Cu2CdPbS2Te2 (Fmm2, No. 42), at 2 GPa | DFT-LDA | lowest zone-center optical phonon frequency (negative if imaginary) 41.63 1/cm
ordered Ge0.25Si0.75 (Pmn21, No. 31) | DFT (r2SCAN) (remark: without LO-TO splitting) | highest phonon wavenumber at q = 0 (without LO–TO splitting) 502 1/cm; vs expt.: Ge0.25Si0.75 (diamond-type random alloy, Fd-3m): highest zone-centre phonon 502 cm⁻¹ (film, 300 K, Raman scattering)
TaNbMn (Imma, No. 74) | hybrid DFT (HSE06) | electronic density of states near the Fermi level (within about 0.2 eV) 0.647 states/eV per atom | spin polarisation of the electronic states near the Fermi level 36.26 % | highest spin moment of any atom 3.471 μB
Hf2NiS4 (Cm) | MACE-MPA-0+D3(BJ) (machine-learned potential) | bulk modulus B 94 GPa
ordered Mg0.75Zn0.25Se (P-43m, No. 215) | DFT (PBEsol) | volume per atom 25 Å^3/atom
ordered Sc0.5Al0.5N (R-3m, No. 166) | DFT (PBEsol) | conduction-band effective mass 0.33 mₑ
Co2NiAl3 (C2/m, No. 12) | r²SCAN+rVV10 | electronic density of states near the Fermi level (within about 0.2 eV) 0.428 states/eV per atom
Na4ZnP2 (R-3m, No. 166) | DFT (PBEsol) | single-crystal elastic constant C33 65.94 GPa | single-crystal elastic constant C44 6.60 GPa | largest normal-mode wavenumber at the simulation cell's Brillouin-zone center 422.6 1/cm | isotropic Poisson ratio (VRH) 0.284 | longitudinal wave velocity of the polycrystalline aggregate 4.508 km s⁻¹ | transverse acoustic velocity vT in polycrystalline form 2.478 km s⁻¹
kotulskite (PdTe), +0.5% biaxial strain in the (0001) plane | PBEsol+DMFT | largest lasting magnetic moment of any d shell in the paramagnetic regime 0.032 μB | max. d-shell μ_inst 0.747 μB | quasiparticle mass renormalization 1.032
CaZrIr (P4/nmm, No. 129) | SOGGA11 | electronic density of states near the Fermi level (within about 0.2 eV) 1.099 states/eV per atom
V6Mo3ZnSn2 (Immm, No. 71) | MACE-MPA-0 (machine-learned potential) | bulk modulus B 180 GPa
CsRbLi2I4 (Imm2, No. 44) | DFT (r2SCAN) | maximum first-shell Cs–neighbour separation r_max 4.802 Å
ZnTiN2 (I-42d, No. 122), +1.12% shear strain between [001] and [100] | PET-OMAD-S (machine-learned potential) | strain energy 0.293 meV per atom | shearing stress (τ) 0.770 GPa
TiMoCAs (P-6m2, No. 187) | SCAN | electronic density of states near the Fermi level (within about 0.2 eV) 0.379 states/eV per atom
In5Ni (P4/mmm, No. 123) | PET-OMat-S (machine-learned potential) (remark: without LO-TO splitting) | highest phonon wavenumber at q = 0 (without LO–TO splitting) 140 1/cm
double perovskite Sr2AlTaO6 (Fm-3m, No. 225), at 2.5 GPa | DFT (PBEsol) | isotropic Poisson ratio (VRH) 0.245 | longitudinal wave velocity of the polycrystalline aggregate 7.189 km s⁻¹ | transverse acoustic velocity vT in polycrystalline form 4.179 km s⁻¹ | Debye temperature from elastic wave velocities 609.7 K